DFT results

- K2UZrO6 (Fm-3m): GGA-PBEsol mean atomic volume 15 Å^3/atom
- TbRh2In (Fm-3m): r²SCAN mean atomic volume 18 Å^3/atom
- Li2LaInTe4 (I-42m): r²SCAN+rVV10 mean atomic volume 30 Å^3/atom
- SrRu2P2 (I4/mmm): r²SCAN mean atomic volume 18 Å^3/atom
- LiGa2SbSe2 (I-4m2): r²SCAN+rVV10 mean atomic volume 25 Å^3/atom
- Ba2AgPH2 (P63/mmc): r²SCAN mean atomic volume 24 Å^3/atom
- KZnScTe3 (Amm2): r²SCAN mean atomic volume 32 Å^3/atom
- MgTcP (P4/nmm): r²SCAN mean atomic volume 16 Å^3/atom
- SrCa2Rh (Cmcm): r²SCAN mean atomic volume 32 Å^3/atom
- RbB2F7 (P1): r²SCAN+rVV10 mean atomic volume 15 Å^3/atom
- Li2CoIO6 (P-1): r²SCAN+U mean atomic volume 10 Å^3/atom
- Au3Tl2Bi (P-6m2): GGA-PBE mean atomic volume 27 Å^3/atom
- LiCaSb (P63mc): GGA-PBEsol mean atomic volume 24 Å^3/atom
- SiP (Fm-3m): GGA-PBEsol mean atomic volume 15 Å^3/atom; vs experiment: SiP (Cmc21): volume 20.64 Å³/atom (293 K, diffraction)
- Cs9Mo6Re5O40 (P1): r²SCAN mean atomic volume 22 Å^3/atom
- GeClF (P21): r²SCAN+rVV10 mean atomic volume 21 Å^3/atom
- BaOs2P2 (I4/mmm): optB86b-vdW mean atomic volume 20 Å^3/atom
- In2(BF4)F (P-1): r²SCAN mean atomic volume 18 Å^3/atom
- In2HSe3I (Cm): r²SCAN+rVV10 mean atomic volume 27 Å^3/atom
- Ra2TiO4 (P21/c): HSE mean atomic volume 19 Å^3/atom
- K4H3Cl (Pm-3m): rev-vdW-DF2 mean atomic volume 26 Å^3/atom
- LiInTeI2 (Pmmn): r²SCAN+rVV10 mean atomic volume 32 Å^3/atom
- LiNbCl6 (R-3): r²SCAN+rVV10 mean atomic volume 23 Å^3/atom
- KNaSe3 (Cmc21): GGA-PBE mean atomic volume 29 Å^3/atom
- Cs3AuTe2 (C2/c): r²SCAN+rVV10 mean atomic volume 47 Å^3/atom
- Y2(CO3)2(SO4) (C2/c): r²SCAN mean atomic volume 12 Å^3/atom
- hexagonal ReB2 (P63/mmc): r²SCAN mean atomic volume 9 Å^3/atom; vs experiment: volume 9.08 Å³/atom (diffraction)
- SrPbSiS4 (Pnma): r²SCAN mean atomic volume 26 Å^3/atom
- TlPd2Te2 (I4/mmm): GGA-PBE mean atomic volume 26 Å^3/atom
- CaHg3 (Pm-3m): r²SCAN mean atomic volume 25 Å^3/atom
- PdPtBe (P4/mmm): r²SCAN mean atomic volume 13 Å^3/atom
- CsAlSiSe4 (I-4): r²SCAN+rVV10 mean atomic volume 31 Å^3/atom